Simulation summary

r2SCAN+rVV10 gives potassium tetrasilicate (No. 176) a formation enthalpy of -2.9 eV per atom. In experiments on K2Si4O9 (triclinic, P-1), the formation enthalpy is -4315.8 kJ/mol (298 K). r2SCAN predicts that germanium dioxide (No. 122) has an ion-clamped dielectric constant (r²SCAN) of 2.67. In the lab, GeO2 (P42/mnm) shows an electronic permittivity of 4.4 (along c). r2SCAN predicts that lithium antimonate (No. 52) has an off-diagonal share of κ<sub>lat</sub> at 300 K with the r2SCAN meta-GGA of 9 %, a lattice thermal conductivity anisotropy ratio κ<sub>max</sub>/κ<sub>min</sub> at 300 K (BTE, r2SCAN) of 1.43, a 300 K lattice thermal conductivity (LTC) in the lowest-κ direction from r2SCAN Boltzmann transport calculations of 4.31 W m-1 K-1, a mean fractional phonon linewidth ⟨Γ/ω⟩ at T = 300 K from r²SCAN of 3.8 %, a largest eigenvalue of κ<sub>lat</sub> (r2SCAN, phonon BTE, T = 300 K) of 6.14 W m-1 K-1 and a phonon mean-free-path at a normalised accumulated thermal conductivity of 0.5 at 300 K (Peierls–Boltzmann equation, r²SCAN) of 31.1 nm. r2SCAN+rVV10 gives Hg<sub>3</sub>PbBi (No. 107) a formation enthalpy of 0.1 eV per atom.